## Ge<sub>2</sub>SSnTe<sub>2</sub> [P3m1]
DFT-PBEsol results
remark: without LO-TO splitting
highest zone-center phonon frequency: 207 cm-1

## Mg<sub>2</sub>O<sub>4</sub>Zr [Imma]
rigid-ion Morse (force field) results
remark: without LO-TO splitting
highest zone-center phonon frequency: 808 cm-1

## N<sub>4</sub>O<sub>2</sub>TiZr<sub>3</sub> [Cm]
MACE-MPA-0 (machine-learned potential) results
remark: doubtful: the cell and its end members may not have kept one structure
energy of mixing from Ti2N2O and Zr2N2O in the C2/m structure: 0.995 meV/atom

## N<sub>2</sub>Ti<sub>3</sub>Zn<sub>2</sub>Zr [Pm]
DFT-PBEsol results
volume: 13 Å³/atom

## Al<sub>3</sub>Ta [Pm-3m]
rev-vdW-DF2 results
volume: 16 Å³/atom
measured: Al3Ta (I4/mmm): volume 15.75 Å³/atom (293 K, diffraction)

## HfMg<sub>4</sub>O<sub>8</sub>Si [F-43m]
DFT (r2SCAN) results
density: 4.890 g/cm³
mean distance to the nearest neighbour: 1.868 Å
lattice constant a: 8.371 Å
mean distance from the Si site to its 4 nearest neighbours: 1.689 Å

## ZnCdAl3GaO8 [P-1]
DFT (r2SCAN) results
highest zone-centre vibration of the computed cell: 735.3 cm⁻¹
energy of mixing from ZnCdGa4O8 and ZnCdAl4O8 in the C2/m structure: 8.024 meV/atom

## Hf<sub>2</sub>SeTe<sub>5</sub>Zr [P3m1], pressure: 2 GPa
HSE06+D3(BJ) results
density of states within about 0.2 eV of the Fermi level: 0.196 states/eV per atom

## MnAlSn [I4mm]
WC results
remark: doubtful: it includes the strain energy of another functional's geometry
formation energy: 0.0 eV/atom

## Ca4Au4AsP3 [Imm2]
hybrid DFT (HSE06) results
formation energy: -0.9 eV/atom

## BeHg<sub>3</sub>S<sub>3</sub>Te [R3m]
DFT (r2SCAN) results
volume: 25 Å³/atom

## Sr3CaTa2O9 [P-3m1]
DFT-PBEsol results
formation energy: -3.1 eV/atom

## BaCu2 [Fd-3m]
DFT (LDA) results
calculated band gap: 0.0 eV

## CaCuYZn [F-43m]
hybrid DFT (HSE06) results
bulk modulus: 49 GPa

## Cl<sub>2</sub>PtS<sub>2</sub> [C2/m], +0.8% strain applied along the [010] axis
HSE06+D3 results
longest distance from S to its first shell of neighbours: 2.063 Å
mean transverse strain: -0.214 %

## bromellite (BeO), pressure: 4 GPa
DFT (r2SCAN) results
lowest optical phonon at the zone centre (negative if imaginary): 339.4 cm⁻¹
mean lattice thermal conductivity at 300 K: 398.5 W/(m K)
lattice thermal conductivity across the c axis at 300 K: 399.7 W/(m K)
lattice thermal conductivity along the c axis at 300 K: 396.1 W/(m K)
mean lattice thermal conductivity at 300 K with a single isotope of each element: 407.9 W/(m K)
measured: BeO (P63mc) at ambient pressure: thermal conductivity 272 W/(m K) (300 K, 99.5% BeO), thermal conductivity 220 W/(m K); BeO (bromellite, P63mc) at ambient pressure: thermal conductivity 370 W/(m K) (in the basal plane)